Calculated properties

MACE-MPA-0 (machine-learned potential) gives CrCo2 (space group Cmcm) a V/N of 10.6 Å³/atom.

PBEsol+SOC gives Ta2PtPd4 (space group C2/m) a V/N of 15.2 Å³/atom.

HSE gives Co2FeIn (space group Immm) a V/N of 14.4 Å³/atom. In the lab, Co2FeIn (Fm-3m) shows a volume of 11.67 Å³/atom (diffraction).

PET-MAD-S 1.6 (machine-learned potential) gives Ag2SnSi3As6 (space group P1) a V/N of 23.7 Å³/atom.

r²SCAN predicts that Sc2HfP2 (space group P4/mbm) has a V/N of 17.8 Å³/atom.

r2SCAN+rVV10 gives TaCo4Ga3 (space group I4/mmm) a V/N of 12.2 Å³/atom.

GGA-PBEsol gives K3RbAuBr2Cl (space group Pm) a V/N of 35.5 Å³/atom.

r²SCAN gives Pt2Cu (space group Pnma) a V/N of 14.2 Å³/atom.